Simulation summary

CoAuIn3 (space group P3m1), pressurized to 6 GPa by DFT-r2SCAN → cell length a 4.432 Å, cell length c 5.455 Å, mass per unit volume 10.74 g/cm³, average nearest-neighbor distance ⟨dNN⟩ 2.656 Å, shortest In–neighbor distance in the first coordination shell 2.600 Å, d_max from In to its first coordination shell 3.001 Å
BeZnSe2 (space group Pna21), at 1.5 GPa by DFT-r2SCAN → cell length a 6.538 Å, length of lattice vector b 7.600 Å, cell length c 6.244 Å, mass per unit volume 4.974 g/cm³, average nearest-neighbor distance ⟨dNN⟩ 2.274 Å, shortest Be–neighbor distance in the first coordination shell 2.218 Å
BaCaSb (space group I4/mmm) by DFT-r2SCAN → cell length a 5.011 Å, cell length c 18.09 Å, mass per unit volume 4.376 g/cm³, average nearest-neighbor distance ⟨dNN⟩ 3.463 Å, mean nearest-neighbour (NN) distance of barium for a coordination number of 13 4.022 Å
Mn3Co (space group Pm-3m) by DFT-PBEsol (remark: doubtful) → cell length a 3.440 Å, mass per unit volume 9.125 g/cm³, average nearest-neighbor distance ⟨dNN⟩ 2.433 Å, mean nearest-neighbour (NN) distance of cobalt for a coordination number of 12 2.433 Å
ordered Cd0.5Hg0.5S (space group P-4m2), pressurized to 4 GPa by DFT-HSE06 → cell length a 4.099 Å, cell length c 11.55 Å, mass per unit volume 6.454 g/cm³, average nearest-neighbor distance ⟨dNN⟩ 2.505 Å, shortest Cd–neighbor distance in the first coordination shell 2.499 Å, d_max from Cd to its first coordination shell 2.500 Å
zinc telluride (space group P63/mmc) by DFT-r2SCAN → cell length a 4.061 Å, cell length c 6.635 Å, mass per unit volume 6.761 g/cm³, average nearest-neighbor distance ⟨dNN⟩ 2.872 Å, mean nearest-neighbour (NN) distance of zinc for a coordination number of 6 2.872 Å; vs lab value: ZnTe (F-43m): density = 5.51 g/cm³ (300 K)
Li2SrPbSb2 (space group P-3m1) by DFT-HSE06 → cell length a 4.841 Å, cell length c 7.851 Å, mass per unit volume 5.755 g/cm³, average nearest-neighbor distance ⟨dNN⟩ 2.998 Å
ordered Mg0.6Zn0.4Te (space group I-4m2) by DFT-r2SCAN → cell length a 4.460 Å, cell length c 31.84 Å, mass per unit volume 4.413 g/cm³, average nearest-neighbor distance ⟨dNN⟩ 2.719 Å
K2AgSbO4 (space group I-4), biaxial ε∥ = -1%, (001) plane by DFT-r2SCAN → cell length a 6.279 Å, cell length c 7.356 Å, mass per unit volume 4.258 g/cm³, average nearest-neighbor distance ⟨dNN⟩ 2.174 Å, shortest Sb–neighbor distance in the first coordination shell 1.889 Å, d_max from Sb to its first coordination shell 1.889 Å
B4N3As (space group P3m1), -1.2% biaxial strain in the (0001) plane by DFT-r2SCAN → cell length a 2.704 Å, mass per unit volume 4.492 g/cm³, average nearest-neighbor distance ⟨dNN⟩ 1.614 Å
ordered ZnS0.25Se0.75 (space group I-42m) by DFT-r2SCAN → cell length a 5.596 Å, cell length c 11.19 Å, mass per unit volume 5.029 g/cm³, average nearest-neighbor distance ⟨dNN⟩ 2.386 Å, shortest Se–neighbor distance in the first coordination shell 2.445 Å, d_max from Se to its first coordination shell 2.457 Å
Ba2CuO2Br (space group R-3m) by DFT-r2SCAN → cell length a 4.302 Å, cell length c 29.33 Å, mass per unit volume 4.770 g/cm³, average nearest-neighbor distance ⟨dNN⟩ 2.334 Å; vs lab value: a = 4.281, c = 29.417 Å (diffraction)
TiWPtAl3 (space group Amm2), -1% uniaxial strain along [010] by DFT-r2SCAN → cell length a 4.209 Å, length of lattice vector b 3.602 Å, cell length c 11.88 Å, mass per unit volume 9.365 g/cm³, average nearest-neighbor distance ⟨dNN⟩ 2.625 Å, shortest W–neighbor distance in the first coordination shell 2.612 Å
Sr2Ag2PAs (space group Amm2) by DFT-r2SCAN → cell length a 8.347 Å, length of lattice vector b 4.475 Å, cell length c 7.749 Å, mass per unit volume 5.700 g/cm³, average nearest-neighbor distance ⟨dNN⟩ 2.823 Å, mean nearest-neighbour (NN) distance of strontium for a coordination number of 12 3.321 Å
SrCd2AgZn (space group Fmm2) by DFT-PBEsol → cell length a 6.247 Å, length of lattice vector b 6.246 Å, cell length c 11.88 Å, mass per unit volume 6.958 g/cm³, average nearest-neighbor distance ⟨dNN⟩ 2.791 Å, mean nearest-neighbour (NN) distance of strontium for a coordination number of 16 3.538 Å
Ni4Au (space group R-3m), pressurized to 2 GPa by DFT-r2SCAN → cell length a 2.612 Å, cell length c 30.83 Å, mass per unit volume 11.81 g/cm³, average nearest-neighbor distance ⟨dNN⟩ 2.463 Å, shortest Ni–neighbor distance in the first coordination shell 2.426 Å, d_max from Ni to its first coordination shell 2.730 Å